| compound | symmetry | observed | method | volume [Å³ per atom] |
|---|---|---|---|---|
| TaCo₃ | R-3m | volume 12.21 Å³/atom (diffraction) | DFT (r2SCAN) | 11.8 |
| Ruddlesden–Popper Sr₃V₂O₇ | I4/mmm | - | hybrid DFT (HSE06) | 12.5 |